compound  space group  system  method  remark  result  experimental value
C3 Ge2  No. 160  -  r²SCAN+rVV10  -  density 5.395 g/cm³; mean distance to the nearest neighbour 1.772 Å; lattice constant a 2.871 Å; lattice constant c 46.91 Å; mean distance from the Ge site to its first shell of neighbours 1.983 Å  -
Nb1 O4 V1  No. 115  constrained to the ScNbO4 lattice  DFT-LDA  -  density of states within about 0.2 eV of the Fermi level 0.451 states/eV per atom; spin polarisation near the Fermi level 85.72 %; largest spin moment on one atom 1.511 μB  -
Co2Ag  P-3m1  -  DFT (PBE)  -  density 9.379 g/cm³; mean distance to the nearest neighbour 2.487 Å; lattice constant a 2.658 Å; lattice constant c 6.534 Å; mean distance from the Ag site to its 12 nearest neighbours 2.729 Å  -
Ag1 Cu2 In1  No. 216  -  DFT (PBE)  -  density of states within about 0.2 eV of the Fermi level 0.267 states/eV per atom; mean Fermi velocity 12.86 10⁵ m/s  -
Ag1 C12  No. 191  -  GFN1-xTB (tight binding)  -  volume 11 Å³/atom  -
Sn4Ge3Si5  Cm  -  DFT-LDA  -  shortest distance from Si to its first shell of neighbours 2.300 Å; longest distance from Si to its first shell of neighbours 2.612 Å  -
In4 S1 Se1 Te2  No. 8  -  PET-OMat-S (machine-learned potential)  -  formation energy -0.4 eV/atom  -
Au2 O1  No. 224  -  DFT-LDA  doubtful: the gap is so narrow that the bands may be crossed or inverted  calculated smallest direct gap 0.052 eV  -
Lu1 Ni1 P1  No. 216  -  PET-OMat-S+D3(BJ) (machine-learned potential)  -  lowest optical phonon at the zone centre (negative if imaginary) 219.5 cm⁻¹  -
Nb1 Te4 W1  -  freestanding sheet  r2SCAN meta-GGA  doubtful: the average over energy may be far from the value at the Fermi level itself, and can even change the other way  density of states within about 0.2 eV of the Fermi level 0.584 states/eV per atom  -
Mg2 O5 Zn3  No. 160  -1% [0001] uniaxial strain  mBJ  -  electron effective mass 0.39 m_e  -
Al2 As1 Bi1  No. 160  -  PET-OMAD-S (machine-learned potential)  -  volume 27 Å³/atom  -
LiBS2  P3m1  -  DFT-LDA  without LO-TO splitting  highest zone-center phonon 935 cm-1  -
Co1 Cu1 Fe1  No. 156  -  EAM (force field)  -  bulk modulus 142 GPa  -
hexagonal diamond Si  -  +2.4% strain along the [1-100] axis, no transverse cell relaxation  DFT-LDA  doubtful: the gap is so narrow that the bands may be crossed or inverted  calculated smallest direct gap 0.629 eV  unstrained Si (diamond, Fd-3m): smallest direct gap = 3.4 eV (approximate)
elpasolite Cs2NaLaCl6  Fm-3m  -  DFT (PBE)  -  Poisson's ratio (Hill average) 0.283; longitudinal speed of sound in a polycrystal 3.018 km/s; transverse speed of sound in a polycrystal 1.661 km/s; elastic Debye temperature 168.9 K  -
Cu1 O8 Sc1 W2  No. 15  -  DFT (PBEsol)  -  volume 11 Å³/atom  -
Ge1 O8 Zr3  No. 121  +0.8% (001) biaxial strain  DFT-LDA  -  energy relative to the unstrained cell 2.140 meV/atom; mean in-plane stress, positive in tension 4.094 GPa  -
Au3 Br1 Cl2  No. 139  -  DFT (PBE)  -  lowest optical phonon at the zone centre (negative if imaginary) 16.25 cm⁻¹  -
Hg1 O4 S1  No. 216  under an applied pressure of 2 GPa  DFT (PBE)  doubtful  hole mass (harmonic mean over directions) 5.958 m_e  -
Si2N2O  Cmc21  at 5 GPa  DFT (PBE)  -  static dielectric constant 6  Si2N2O (Cmc21) at ambient pressure: static permittivity = 4.8 (ceramic, at 10 GHz)
Ir1 Na4 O4  No. 87  -  MACE-MPA-0 (machine-learned potential)  -  formation energy -1.4 eV/atom  -
Mn1 Te1  No. 194  +2% [11-20] uniaxial strain  TPSS  not the ground state  density of states within about 0.2 eV of the Fermi level 0.840 states/eV per atom; mean Fermi velocity 3.740 10⁵ m/s; spin polarisation near the Fermi level -28.71 %; largest spin moment on one atom 3.701 μB  Mn1 Te1 (P63/mmc): ordered moment = 4.62 μB (for Mn, at 2 K, by neutron diffraction, on a single crystal)
Ag2 Au1 Sn1  No. 156  -  r²SCAN+D3(BJ)  -  density of states within about 0.2 eV of the Fermi level 0.290 states/eV per atom; mean Fermi velocity 11.44 10⁵ m/s  -